GLLB-SC predicts that Ba2ZnBiSb (space group Ima2) has a calculated lowest direct band-gap energy E_dir of 0.952 eV.
WC predicts that Sr₂HfZrN₄ (strontium hafnium zirconium nitride) (space group C2/m) has a calculated lowest direct band-gap energy E_dir of 0.649 eV.
HSE06 hybrid DFT predicts that PbTiO₂Te (space group P4mm) has a calculated lowest direct band-gap energy E_dir of 1.178 eV.
HSE06@PBE predicts that Na2Zn2SiSe (space group P4mm) (+3% biaxial strain in the (001) plane) has a calculated lowest direct band-gap energy E_dir of 0.985 eV.
HSE06 hybrid DFT predicts that an atomically thin sheet of Bi₂As₂SeTe₅ (on the lattice of Bi2Sb2SeTe5) has a calculated lowest direct band-gap energy E_dir of 1.290 eV.
GLLB-SC predicts that Cs₂ZnS₂ (cesium zinc sulfide) (space group Ibam) (+1.5% biaxial strain in the (001) plane) has a calculated lowest direct band-gap energy E_dir of 5.785 eV.
HSE06@PBE predicts that an atomically thin sheet of arsenic triselenide (-1.6% uniaxial strain along a shortest lattice vector) has a calculated lowest direct band-gap energy E_dir of 2.330 eV.
Experimentally, YTaO4 (C2/c) has a band gap of 5.0 eV (transmittance). DFT (PBEsol) gives YTaO4 (space group P-4m2) a calculated lowest direct band-gap energy E_dir of 2.853 eV.
HSE06@PBE predicts that SnGe₃O₈ (space group P2) has a calculated lowest direct band-gap energy E_dir of 3.373 eV.
HSE06@PBE gives InAlPAs (space group Pmm2) (+1.5% biaxial strain in the (001) plane, other dimensions held) a calculated lowest direct band-gap energy E_dir of 1.644 eV.
In experiments on Ba2BiTaO6 (R-3), the band gap is 3.2 eV (film, 40 nm, optical absorption). r2SCAN meta-GGA gives cubic double perovskite Ba₂BiTaO₆ a calculated lowest direct band-gap energy E_dir of 3.024 eV.
In the lab, Al0.40Ga0.60As (alloy, F-43m) shows a band gap of 1.92 eV (film, 296 K, band-edge photoluminescence peak energy, composition by AES). DFT (PBEsol) gives Ga₃Al₂As₅ (gallium aluminum arsenide) (space group R3m) a calculated lowest direct band-gap energy E_dir of 0.804 eV.
HSE06@PBE predicts that MgPbO₂ (magnesium lead oxide) (space group P4/nmm) has a calculated lowest direct band-gap energy E_dir of 2.849 eV.
Experiment gives CrFeO3 (alloy, R-3c) a band gap of 1.67 eV (diffuse reflectance at room temperature). DFT (PBEsol) predicts that CrFeO₃ (chromium iron oxide) (space group R3c) has a calculated lowest direct band-gap energy E_dir of 0.546 eV.
DFT (PBEsol) predicts that InGa₂AlO₆ (indium gallium aluminum oxide) (space group R3) has a calculated lowest direct band-gap energy E_dir of 2.840 eV.
HSE06@PBE gives Pb₂ZnF₆ (lead zinc fluoride) (space group I4/mmm) (at 7.5 GPa) a calculated lowest direct band-gap energy E_dir of 6.177 eV.
GW (G₀W₀@PBE) gives InSc2AlN4 (space group P-4m2) a calculated lowest direct band-gap energy E_dir of 2.558 eV.
HSE06@PBE gives SiCO₄ (space group P2) (-3.6% biaxial strain in the (010) plane, other dimensions held) a calculated lowest direct band-gap energy E_dir of 9.097 eV.
r²SCAN+rVV10 gives WMo₃Te₈ (tungsten molybdenum telluride) (space group P6̄m2) (+3% uniaxial strain along [1-100]) a calculated lowest direct band-gap energy E_dir of 0.836 eV.
Measurements on unstrained GaN (zincblende, F-43m) find a band gap of 3.3 eV (0 K). GW (G₀W₀@PBE) predicts that cubic gallium nitride (+1.5% biaxial strain in the (001) plane) has a calculated lowest direct band-gap energy E_dir of 2.407 eV.
DFT (PBEsol) predicts that InB2N3 (space group Cmc21) (-0.75% biaxial strain in the (100) plane) has a calculated lowest direct band-gap energy E_dir of 1.072 eV.
HSE06 hybrid DFT gives an atomically thin sheet of hafnium triselenide (on the lattice of HfTe3) a calculated lowest direct band-gap energy E_dir of 1.496 eV.
GW (G₀W₀@PBE) predicts that Ga₅AlN₆ (gallium aluminum nitride) (space group P3m1) has a calculated lowest direct band-gap energy E_dir of 3.417 eV.
Experimentally, RbI (rocksalt, Fm-3m) has a band gap of 6.1 eV. GW (G₀W₀@LDA) gives CsCl-type rubidium iodide (space group Pm3̄m) a calculated lowest direct band-gap energy E_dir of 5.464 eV.